First-principles data

With r²SCAN, we obtain for Sc2HfGeSe6 in C2/m a ΔEf of -1.46 eV atom⁻¹.
Calculations on SiTe in P21/c with HSE06 with spin-orbit coupling yield a calculated band-gap energy of 0.46 eV. As measured, SiTe (amorphous) has an optical gap of 1.24 eV (mobility edge to mobility edge transition, pump-probe reflectivity).
With r²SCAN, we obtain for Sc₄TaC₄Br in P6₃/mmc an area-averaged γ of the equilibrium crystal shape (ECS) of 0.83 J/m^2, a Wulff area fraction of the main facet family of 70 %, a Wulff shape flatness of 4.86, an elongation of the Wulff shape of 1, a Wadell sphericity of the Wulff polyhedron of 0.63 and a 5 nm particle formation energy of -0.790 eV atom⁻¹.
Calculations on AgMg₂AlTe₄ in I4̄2m with evGW0 from r²SCAN yield an evGW0 direct band gap of 3.32 eV.
Calculations on a (101)-oriented Ni(BF₄)F surface in I4̄ with r²SCAN+U+rVV10 yield a specific surface energy of 0.42 J/m^2.
Calculations on Ba₂La₂Cu₅Au in P3̄m1 with r²SCAN yield a K0 of 34 GPa.
With an estimate of Ce³⁺'s light (r²SCAN+U ΔSCF and a learned potential's force constants, scaled to measurement), we obtain for Ca₃MgHfSi₃O₁₂ in Ia3̄ a predicted energy of the 5d–4f luminescence of Ce³⁺ of 2.40 eV.
With r²SCAN, we obtain for KNbN2 in P3121 a density of 3.66 g/cm3, an E_hull (compound itself excluded from the hull) of 105 meV per atom and a cohesive energy (E_coh) of 5.12 eV atom⁻¹.
Calculations on InRe₃N₆ in P6₃22 with r²SCANh yield a ΔEf of -0.14 eV atom⁻¹.
Calculations on CsIn₂GaTh₃Te₃ in Cm with r²SCAN+rVV10 yield a ΔEf of -1.01 eV atom⁻¹.
With r²SCAN, we obtain for a (011̄8)-oriented Zr₃B₄C surface in R3̄m a specific surface energy of 2.49 J/m^2.
Calculations on a (010)-oriented Ca₁₁MgGa₈Al₃Si₁₂AsN₃₆ surface in P1 with r²SCAN yield a specific surface energy of 1.48 J/m^2.
Calculations on Bi₄Ru₆O₁₉ in P1 with HSE06 yield a calculated band-gap energy of 0.92 eV.
With HSE06, we obtain for YVO₃ in Pnma a ΔEf of -3.28 eV atom⁻¹.
With r²SCAN, we obtain for YBi₃O₆ in I4̄2m a mean atomic volume of 16.9 Å3/atom.
Calculations on LiMg₆ScGa₈Al₈O₃₂ in P1 with r²SCAN yield a mean atomic volume of 9.7 Å3/atom.